We ran r2SCAN on CaAg4MgO4 [P-1, #2] and found that its density is 6.02 g cm⁻³, its decomposition energy (negative if stable) is 86 meV per atom and its atomisation energy per atom is 3.92 eV per atom. When MgPdV2O6 [C2/c, #15] is calculated with r2SCAN+U, the E_form is -2.23 eV per atom. When HgBe3O4 [P-62c, #190] is calculated with r2SCAN+rVV10, the total magnetic moment per atom is 0.00 μ_B/atom. We ran r2SCAN+U on Mn2WO6 [Cm, #8] and found that its average volume per atom is 13.6 Å3/atom. When Mg3Be4CO2N2 [R-3m, #166] is calculated with diffusion Monte Carlo on cohesion (with LDA's fixed nodes, against r2SCAN), the DMC correction to the cohesive energy is -0.18 eV per atom. We ran r2SCAN on ScNi2B [P6222, #180] and found that its total magnetic moment per atom is 0.00 μ_B/atom. When Ni3Pa2O8 [C2/m, #12] is calculated with r2SCAN+U, the density is 8.05 g cm⁻³ and the decomposition energy (negative if stable) is 128 meV per atom. When CuSbSe [Pmn21, #31] is calculated with r2SCAN, the density is 6.84 g cm⁻³, the decomposition energy (negative if stable) is 62 meV per atom, the atomisation energy per atom is 3.09 eV per atom and the density of states at the Fermi energy is 0.34 per eV per atom. When Ag2ZrGa [Pmma] is calculated with r2SCAN, the density is 8.54 g cm⁻³, the decomposition energy (negative if stable) is 23 meV per atom and the density of states at the Fermi energy is 0.41 per eV per atom. When NdCu2O4 [C2/c, #15] is calculated with r2SCANh (remark: 4f levels left out), the theoretical energy band gap is 1.54 eV. We ran r2SCAN on In3N [P-3m1, #164] and found that its total magnetic moment per atom is 0.00 μ_B/atom. When Sb2O3 [P21/m, #11] (nonmagnetic calculation) is calculated with r2SCAN+rVV10, the E_form is -1.37 eV per atom. In experiments on Sb2O3 (cubic, Fd-3m), the formation enthalpy is -711.3 kJ/mol (298 K). We ran r2SCAN+DMFT at 600 K, paramagnetic on Sr7LaGe2V6O24 [R-3m, #166] (double counting: following, bands: r2scan, kelvin: 600) and found that its paramagnetic DMFT band gap is 0.0 eV, its largest screened local moment along one axis from paramagnetic DMFT is 0.72 μ_B and its max. local √⟨m_z²⟩ (DMFT) is 1.62 μ_B. When nevskite (BiSe) is calculated with r2SCAN+D4, the total magnetic moment per atom is 0.00 μ_B/atom. We ran HSE06 on Ca2RuTcO6 [P21/c, #14] and found that its theoretical energy band gap is 1.15 eV. When Ba3Ca2O5 [P4, #75] is calculated with r2SCAN, the density is 4.97 g cm⁻³, the decomposition energy (negative if stable) is 107 meV per atom and the atomisation energy per atom is 5.28 eV per atom. When CaBe2P2 [P-3m1, #164] is calculated with AFQMC on cohesion (against r2SCAN), the auxiliary-field quantum Monte Carlo correction to the cohesive energy is -0.10 eV per atom. We ran r2SCAN+rVV10 on Cu3AlAs2 [P-4m2, #115] and found that its average volume per atom is 14.7 Å3/atom. We ran r2SCAN+U on Sr2CoGaO5 [P1] and found that its E_form is -2.38 eV per atom. We ran r2SCAN+U on Zn11Fe2O14 [R3m, #160] and found that its density is 5.59 g cm⁻³ and its decomposition energy (negative if stable) is 21 meV per atom. We ran r2SCAN on CoNi2 [P-3m1, #164] and found that its bulk modulus K is 220 GPa. We ran r2SCAN on NbPdZn2 [P4mm] and found that its theoretical energy band gap is 0.00 eV. When Na2SrTi3Se6 [C2/m] is calculated with revTPSS, the E_form is -1.33 eV per atom. We ran r2SCAN on B2O3 [P21/m] and found that its average volume per atom is 7.1 Å3/atom. As measured, B2O3 (P3121) has a volume of 9.05 Å³/atom (diffraction).